Q: What does MACE-MPA-0 (machine-learned potential) give for NaLiV₂Se₄ (P2/m, monoclinic) (remark: without LO-TO splitting)?
A: The highest-frequency Γ mode without LO–TO splitting is 225 cm^-1.

Task: estimate the DFT-PBE result for LiBiO3 (R-3c) (at 8 GPa).
Answer: calculated lowest direct bandgap 0.884 eV
Experiment gives LiBiO3 (Pccn) at ambient pressure an optical gap of 1.7 eV (diffuse reflectance).

Task: estimate the SevenNet-0 (machine-learned potential) result for CuNiSn₂ (P3̄m1, trigonal).
Answer: volume per atom 18.3 Å3/atom

Q: What does DFT-PBE give for LiAg2Ga (Fm-3m)?
A: The ΔH_f is -0.23 eV atom⁻¹.

Q: What does DFT-PBEsol give for ScGa₂AlO₆ (R3, rhombohedral)?
A: The electron effective mass is 0.37 m0.

Q: What does PBE+D3(BJ) give for YAsSe₂Te₂ (P6̄m2, hexagonal)?
A: The calculated VBM–CBM gap is 0.00 eV.

Task: estimate the revPBE result for SnC₇ (P4̄3m, cubic) (at the lattice parameters of GeC₇).
Answer: hole conductivity effective mass (directional harmonic mean) 0.375 m0

Task: estimate the MACE-MPA-0 (machine-learned potential) result for hexagonal lanthanum oxysulfide.
Answer: volume per atom 19.9 Å3/atom
Measurements on it find a volume of 19.70 Å³/atom (diffraction).

Task: estimate the PBE+D4 result for Li₆MgCl₈ (Fm3̄m, cubic).
Answer: hole conductivity effective mass (directional harmonic mean) 1.110 m0

Q: What does BLYP give for HfZrO4 (Pc) (-4.5% biaxial strain in the (001) plane)?
A: The electron effective mass is 1.05 m0.

Q: What does MS2 give for gallium oxide (R3̄c, rhombohedral) (at the lattice parameters of Sc₂O₃)?
A: The electron effective mass is 0.11 m0.
As measured, unstrained Ga2O3 (beta, monoclinic, C2/m) has an electron mass of 0.28 m_e.

Q: What does DFT-PBEsol give for zinc-blende aluminum nitride?
A: The average high-frequency dielectric constant is 4.638, the n_avg (long-wavelength limit, mean over directions) is 2.154 and the linear birefringence (e-ray index minus o-ray index) is 0.000.
In the lab, it shows an electronic permittivity of 4.2 (zinc blende). In the lab, AlN (phase not stated) shows a refractive index of 2.2 (single crystal, approximate, nearly constant over 400-600 nm).

Task: estimate the DFT-PBE result for cubic barium chloride (uniaxial strain ε = +1.5% along [001]).
Answer: volume per atom 33.6 Å3/atom
When unstrained BaCl2 (Fm-3m) is measured, the volume is 32.95 Å³/atom (diffraction).

Q: What does revPBE give for a 2D form of HfPbTe₂Se₂ (remark: doubtful)?
A: The work function Φ is 5.34 eV.

Task: estimate the DFT-PBE result for Ni9Al3C (P4/mmm) (+2.4% biaxial strain in the (001) plane).
Answer: elastic strain energy 8.532 meV atom⁻¹ and half-trace of the in-plane stress tensor (compression negative) 4.942 GPa

Q: What does DFT-r2SCAN give for WGeSi (Cm) (+1% uniaxial strain along [010])?
A: The density of electronic states g(E) within roughly 0.2 eV on either side of the Fermi level is 0.108 states/eV per atom, the elastic strain energy is 1.782 meV atom⁻¹ and the σ_uniaxial (tensile > 0) is 4.202 GPa.